Simulation summary

With revPBE, we obtain for Ti3AlC2 MAX phase (remark: the same as without the splitting, since it is a metal in revPBE) a highest vibrational frequency at Γ including longitudinal-transverse optical splitting of 646 cm-1.

With DFT-PBE, we obtain for orthorhombic BaZn2As2 a cell volume per atom of 23.8 A^3/atom. In the lab, BaZn2As2 (Pnma) shows a volume of 23.19 Å³/atom (diffraction).

With optB88-vdW, we obtain for chalcopyrite AgFeSe2 a formation energy of -0.16 eV atom⁻¹.

With r2SCAN+rVV10, we obtain for marcasite-type RuAs2 (Pnnm) a cell volume per atom of 16.7 A^3/atom. In experiments on RuAs2 (Pnnm), the volume is 16.61 Å³/atom (diffraction).

Calculations on marcasite-type RuP2 with rev-vdW-DF2 yield a cell volume per atom of 14.6 A^3/atom. Experiment gives it a volume of 14.42 Å³/atom (diffraction).

Calculations on Co2FeSi (Fm-3m) with revTPSS yield a length of lattice vector a of 5.557 angstrom. When Co2FeSi (Fm-3m) is measured, a = 5.658 Å.

Calculations on SrMgF4 (P21) with PBE0 yield a calculated electronic band gap of 9.81 eV.

Calculations on CeCoIn5 (#123) with DFT-r2SCAN yield a length of lattice vector a of 4.635 angstrom and a cell parameter along the c axis of 7.492 angstrom. When it is measured, a = 4.601, c = 7.54 Å (tetragonal).